Simulation summary

compound	space group	system	theory	remark	cell volume per atom [Å³ per atom]	experiment
tetragonal MgRuSn4	I4/mcm	-	SevenNet-l3i5 (machine-learned potential)	-	22.2	volume 21.21 Å³/atom (diffraction)
cubic NdFeO3 (neodymium orthoferrite)	Pm-3m	at 5 GPa	rigid-ion Morse (force field)	not the ground state	11.7	NdFeO3 (Pnma) at ambient pressure: volume 11.82 Å³/atom (293 K, diffraction)